Simulation summary

[MACE-MPA-0 (machine-learned potential)] Fe5 In1 (Cmmm): bulk modulus K = 151 GPa
[r²SCAN] Li3 O4 V1 (P2/c), -3% axial strain in the [010] direction: mean atomic volume = 8.2 Å³ per atom [lab value: unstrained Li3 O4 V1 (Pmn21): volume = 10.65 Å³/atom (diffraction)]
[PET-MAD-S 1.6 (machine-learned potential)] B2 SrTe, at 1 GPa: mean atomic volume = 32.9 Å³ per atom
[HSE06] As1 B4 P2 Sb1 (Pm), [010]–[001] shear strain: +4.5%: avg. NN distance rNN = 1.999 Å, minimum distance from P to its nearest neighbors = 1.917 Å, distance from phosphorus to the furthest atom in its first coordination sphere = 2.027 Å
[PBEsol] Au1 Cu2 Te6 (P-31m) (remark: without LO-TO splitting): maximum zone-center phonon frequency (no LO-TO splitting) = 167 cm⁻¹
[HSE06] Cu2GeS3 (Cm), Imm2 order (remark: doubtful): theoretical energy gap = 0.65 eV [lab value: Cu2GeS3 (Cc): band gap = 1.65 eV (powder, 295 K, quantum-efficiency edge)]
[HSE06] B3 Ba1 Li1 N6 Sr3 (R-3m): mean atomic volume = 15.3 Å³ per atom
[MACE-MPA-0 (machine-learned potential)] Ag1 La5 S8 (I-4), (100) in-plane biaxial strain of +0.8%: energy difference ΔE with respect to the unstrained lattice = 0.998 meV atom⁻¹, mean in-plane stress (negative in compression) = 0.806 GPa
[r²SCAN] Ag1 Al4 Cu2 Ir1 (P3m1), -1.6% axial strain in the [0001] direction: theoretical energy gap = 0.00 eV
[r2SCAN-L] L12 FePd3 (Pm-3m), at 2.5 GPa: mean atomic volume = 14.4 Å³ per atom
[MACE-MPA-0 (machine-learned potential)] Ni5 Rh1 Ta1 W1 (Amm2): bulk modulus K = 227 GPa
[r2SCAN+rVV10] Hf1 Mo2 O10 Ti1 (P-1): theoretical energy gap = 2.64 eV
[rev-vdW-DF2] V2W2S7Te (P3m1): average DOS within approximately ±0.4 eV of the Fermi level = 0.333 states/eV per atom, spin polarization ratio near the Fermi energy = -21.97 %, highest spin moment of any atom = 0.719 Bohr magnetons
[LDA] Hf1 S1 Se5 Sn2 (P3m1): hole effective mass (harmonic mean over directions) = 0.640 mₑ
[PET-OMat-S (machine-learned potential)] YRu2GeC (Cmcm): lowest optical-branch frequency at the BZ center (negative for an imaginary mode) = 103.4 cm⁻¹
[HSEsol] Cr3 Mo2 W6 (C2/m): average DOS within approximately ±0.4 eV of the Fermi level = 0.440 states/eV per atom
[Stillinger-Weber (force field)] Cd3 Hg2 Se2 Te3 (Cm), (001) in-plane biaxial strain of -0.8%: mean atomic volume = 31.1 Å³ per atom
[HSE06] Ag2 Al5 Cu2 Ni1 (Cm) (remark: doubtful: it includes the strain energy of another functional's geometry): E_form = -0.22 eV per atom
[PBEsol] Ag2 C3 S3 (P-1), lattice parameters set to Cu2C3S3 values: avg. NN distance rNN = 1.764 Å, average distance from the Ag site to its first coordination shell = 2.400 Å
[PBEsol] Cd1 Cs4 Mg1 Pb2 (C2/m) (remark: doubtful: the gap is so narrow that the bands may be inverted): hole effective mass (harmonic mean over directions) = 0.722 mₑ
[r2SCAN0] α-oxygen (O), (100) in-plane biaxial strain of -4.5%: highest spin moment of any atom = 0.851 Bohr magnetons
[LDA] Fe3 Ge1 Mn2 (P63/mmc) (remark: doubtful: it includes the strain energy of another functional's geometry): E_form = 0.23 eV per atom
[PBEsol] Ga1 K1 S2 (I-42d): hole effective mass (harmonic mean over directions) = 0.735 mₑ, VRH shear modulus G = 10.91 GPa, VRH-averaged elastic modulus E = 29.43 GPa, elastic stiffness c11 = 79.28 GPa, elastic stiffness c12 = 28.71 GPa
[r²SCAN] Fe1 Ge1 Ir2 (Fm-3m): average DOS within approximately ±0.2 eV of the Fermi level = 1.025 states/eV per atom, Fermi velocity averaged over the Fermi surface = 3.001 10⁵ m/s, spin polarization ratio near the Fermi energy = -39.37 %, highest spin moment of any atom = 3.247 Bohr magnetons